{"formula": "CaCr2O4", "sg": "Imma", "xc": "PBEsol", "remark": "doubtful", "electron effective mass [electron masses]": 2.50}
{"formula": "ZrSnSe4", "case": "atomically thin sheet, uniaxial strain εyy = +2.4%, y in-plane and ⊥ shortest lattice vector", "xc": "PBE", "lattice constant a [Å]": 3.762, "lattice constant b [Å]": 6.938, "mean distance to the nearest neighbour [Å]": 2.713, "height between the outermost atoms [Å]": 3.182, "shortest distance from Sn to its first shell of neighbours [Å]": 2.725, "longest distance from Sn to its first shell of neighbours [Å]": 2.847}
{"formula": "trigonal ordered In0.5Sc0.5N", "sg": "P3m1, #156", "xc": "LAK", "remark": "without LO-TO splitting", "highest zone-center phonon [cm⁻¹]": 578}
{"formula": "D022 TaPd3", "sg": "I4/mmm, #139", "xc": "WC", "calculated band gap [eV]": 0.0}
{"formula": "CuH", "sg": "P63mc", "case": "-2% biaxial strain in the (10-10) plane", "lab value": "unstrained CuH (P63mc): volume 8.36 Å³/atom (diffraction)", "xc": "PBEsol", "volume [Å³ per atom]": 8}
{"formula": "hexagonal ordered Mo0.5W0.5Se2", "sg": "P-6m2, #187", "xc": "PBE+D3(BJ)", "formation energy [eV per atom]": -0.6}
{"formula": "Re3S5Se", "case": "sheet, on the lattice of W3S5Se", "xc": "PBE", "density of states within about 0.2 eV of the Fermi level [states/eV per atom]": 0.254}
{"formula": "wurtzite MgTe", "case": "+4.5% equibiaxial strain in (10-10)", "lab value": "unstrained MgTe (wurtzite, P63mc): a = 4.54, c = 7.39 Å (298 K), density 3.86 g/cm³ (calculated (X-ray) density)", "xc": "PBEsol", "lattice constant c [Å]": 7.747, "density [g/cm³]": 3.625, "mean distance to the nearest neighbour [Å]": 2.802, "shortest distance from Te to its first shell of neighbours [Å]": 2.802, "longest distance from Te to its first shell of neighbours [Å]": 2.860, "strain normal to the (10-10) plane [%]": -4.626}
{"formula": "trigonal YScInN3", "sg": "P-3m1, #164", "case": "+1% equibiaxial strain in (0001)", "xc": "PBE", "lattice constant a [Å]": 3.377, "lattice constant c [Å]": 16.16, "density [g/cm³]": 6.051, "mean distance to the nearest neighbour [Å]": 2.353, "shortest distance from N to its first shell of neighbours [Å]": 2.297, "longest distance from N to its first shell of neighbours [Å]": 2.421}
{"formula": "orthorhombic BiSbO4", "sg": "Cmmm, #65", "xc": "r²SCAN", "formation energy [eV per atom]": -1.4}
{"formula": "HfSSe", "sg": "P3m1", "case": "P3m1 order with 50% unlike pairs", "xc": "MACE-MPA-0+D3(BJ) (machine-learned potential)", "energy relative to the P3m1 order with 25% unlike pairs [meV/atom]": -3.674}
{"formula": "Ru3Cu2", "sg": "P-3m1", "xc": "MACE-MPA-0 (machine-learned potential)", "elastic constant C11 [GPa]": -8.18, "elastic constant C12 [GPa]": 424.5, "elastic constant C13 [GPa]": 81.29, "elastic constant C33 [GPa]": 291.4, "elastic constant C44 [GPa]": -33.67}